Simulation summary

GaAl2As3 in P3m1 by GW (G0W0@PBE) -> calculated smallest direct gap 1.869 eV
Ga2LuAlO6 in R3, +2% uniaxial strain along [0001] by SevenNet-l3i5 (machine-learned potential) -> volume 10.6 Å³ per atom
NiS in Fm-3m, +3% uniaxial strain along [111] by PBE -> magnetic moment 0.00 μB per atom
MnFeSe2 in P-4m2 by r2SCAN -> magnetic moment 1.00 μB per atom
Ruddlesden-Popper Sr2SnO4 in I4/mmm, +2% biaxial strain in the (100) plane by rigid-ion Morse (force field) -> volume 15.5 Å³ per atom
orthorhombic tridymite (SiO2) in C2221 by PBE+D4 (remark: doubtful) -> hole mass (harmonic mean over directions) 2.306 m_e
AlN, -3% uniaxial strain along [11-20] by r2SCAN -> hole mass (harmonic mean over directions) 0.845 m_e
Y2MnFeO6 in P-6m2 by r2SCAN (remark: not the ground state) -> magnetic moment 0.89 μB per atom
TiFe in Pm-3m by AM05 (remark: without LO-TO splitting) -> highest zone-center phonon 255 cm⁻¹
Ba4ScNbSe8 in C2/m by revTPSS (remark: doubtful: it includes the strain energy of another functional's geometry) -> formation energy -1.71 eV per atom
GeSi5 in P3m1, at 2 GPa by PBE -> change in volume -2.233 %
Mn2GeO4 in P212121 by r2SCAN -> calculated gap between filled and empty bands at the mesh's k-points, which can be wider than the band gap (0 if under 0.1 eV) 1.30 eV
PbSi2C2Sn in P3m1 by r2SCAN (remark: doubtful) -> density of states within about 0.4 eV of the Fermi level 0.220 states/eV per atom
CoNi2 in P-3m1, +2.25% shear strain between [1-100] and [0001] by r2SCAN -> density of states within about 0.2 eV of the Fermi level 1.010 states/eV per atom, mean Fermi velocity 3.578 10⁵ m/s, spin polarisation near the Fermi level -72.86 %, largest spin moment on one atom 1.915 μB, energy relative to the unstrained cell 1.214 meV/atom, shear stress 1.643 GPa
zinc-blende GaAs in F-43m, -1% uniaxial strain along [001] by GFN1-xTB (tight binding) -> volume 24.0 Å³ per atom; vs experiment: unstrained GaAs (F-43m): volume = 22.59 Å³/atom (diffraction)
CaMn2Se3 in P-3m1 by PBE (remark: not the ground state) -> density of states within about 0.2 eV of the Fermi level 0.225 states/eV per atom, spin polarisation near the Fermi level 21.35 %, largest spin moment on one atom 4.244 μB